Computed values

## calcite-type FeBO₃, lattice parameters and atomic positions from r2SCAN+U
LC-ωPBE results
calculated band-gap energy: 9.10 eV

## xenotime YPO₄
GGA-PBE results
formation energy from the elements: -3.02 eV/atom

## millerite (NiS) in R3m
DFT-LDA results
Ni spin moment: 0.00 Bohr magnetons
observed: NiS (P63/mmc): ordered moment 1.5 μB (for Ni, just below the first-order magnetic transition)

## V2CAs in P63/mmc
B3LYP results
V spin moment: 0.00 Bohr magnetons

## NaBa₂Cu₃S₅ in C2/m, at the r2SCAN geometry
B3LYP results
calculated E_g^dir: 2.41 eV

## pyrite FeS2 in Pa-3
rev-vdW-DF2 results
magnetic moment per atom: 0.00 μ_B/atom

## orthorhombic LaScO₃ in Pnma
AM05 results
lattice parameter a: 5.771 Å
b-axis lattice constant: 8.054 Å
c lattice constant: 5.642 Å
observed: a = 5.791, b = 8.095, c = 5.68 Å (diffraction, on the paper's own axes)

## C15 GdFe2 in Fd-3m
revPBE+D3 results
Gd spin moment: 7.26 Bohr magnetons
Fe spin moment: 1.89 Bohr magnetons

## UAs₂ in P4/nmm
GGA-PBEsol results
lattice parameter a: 3.913 Å
c lattice constant: 7.911 Å
observed: a = 3.954, c = 8.116 Å (Cu2Sb type (C38), X-ray powder diffraction)

## Cs₂Ag₂TiS₄ in P4₂/mcm
optB88-vdW results
mean atomic volume: 27.7 Å^3/atom
observed: volume 27.35 Å³/atom (153 K, diffraction)

## Eu in Im-3m
HSE06+D3 results
shear modulus (isotropic average): 10.8 GPa
polycrystalline elastic modulus E: 25.7 GPa
isotropic Poisson ratio ν: 0.193
observed: Eu (bcc, Im-3m): shear modulus 7.8 GPa (300 K), Young's modulus 18.2 GPa, Poisson's ratio 0.152

## NaVSi₂O₆ pyroxene
MS2 results
bulk elastic modulus: 126 GPa
observed: bulk modulus 114.7 GPa (single crystal, single-crystal XRD in diamond-anvil cell to 11 GPa)

## D024 TiPd₃
r2SCAN+rVV10 results
crystal cohesive energy: 5.23 eV/atom

## ZrSnS₃ in Pnma
PBE+D3 results
remark: the highest polar mode's
TO phonon frequency at Γ: 334 cm⁻¹

## MAX-phase Ti₂GeC
BEEF-vdW results
elastic tensor component C33: 290 GPa
elastic tensor component C44: 119 GPa
elastic tensor component C66: 104 GPa

## delafossite CoPdO2 in R-3m
HSE06+D3 results
shear modulus (isotropic average): 107 GPa
polycrystalline elastic modulus E: 279 GPa
isotropic Poisson ratio ν: 0.312
elastic tensor component C11: 378 GPa
elastic tensor component C12: 141 GPa
elastic tensor component C13: 143 GPa

## Li₂SO₄·H₂O in P2₁
r2SCAN+D4 results
lattice parameter a: 5.421 Å
b-axis lattice constant: 4.781 Å
c lattice constant: 8.082 Å
β: 107.01 deg
observed: a = 5.448, b = 4.834, c = 8.141 Å (single crystal, 90 K, single-crystal X-ray diffraction, on the paper's own axes)

## siderite (FeCO₃)
BLYP results
high-frequency dielectric constant: 5.33

## alpha-CoI2 in P-3m1
GGA-PBE results
lattice parameter a: 3.889 Å
c lattice constant: 7.382 Å
observed: a = 3.96, c = 6.65 Å (CdI2 type)

## YNiAl₂ in Cmcm
HSE06+D3 results
lattice parameter a: 3.967 Å
b-axis lattice constant: 10.086 Å
c lattice constant: 6.729 Å

## rocksalt CoO
PBE0 results
calculated E_g^dir: 5.00 eV

## Heusler Fe₂MnSi
PBE0 results
magnetic moment per atom: 0.09 μ_B/atom
observed: saturation moment per atom 0.625 μB (isothermal magnetization at 100 K)

## calciotantite (CaTa₄O₁₁)
vdW-DF2 results
formation energy from the elements: -3.29 eV/atom

## EuPO₄ in P2₁/c
HSEsol results
calculated E_g^dir: 3.09 eV

## orthorhombic BaI₂ in Pnma
BEEF-vdW results
calculated band-gap energy: 3.62 eV

## Zn4Si2O7(OH)2·H2O in Imm2
HSEsol results
formation energy from the elements: -1.89 eV/atom
observed: formation enthalpy -3865 kJ/mol for Zn4Si2H4O10, or -2.003 eV/atom (298.15 K, melt solution calorimetry)

## V₆O₁₃ in C2/m
HSE06+D3 results
magnetic moment per atom: 0.21 μ_B/atom

## A15 Nb3Ge in Pm-3n
r2SCAN meta-GGA results
mean atomic volume: 17.0 Å^3/atom
observed: volume 17.25 Å³/atom (diffraction)

## CsCl-type RhGa
optB88-vdW results
mean atomic volume: 14.0 Å^3/atom
observed: volume 13.55 Å³/atom (diffraction)

## sulvanite (Cu₃VS₄)
optB88-vdW results
lattice parameter a: 5.402 Å
observed: a = 5.38 Å (H2_4, diffraction)

## chalcopyrite CdGeAs₂ in I4̄2d
HSEsol results
calculated band-gap energy: 0.54 eV
observed: band gap 0.57 eV

## triclinic TlSbS₂
r2SCAN+D4 results
static k value: 45.8
observed: static permittivity 11.891 (300 K)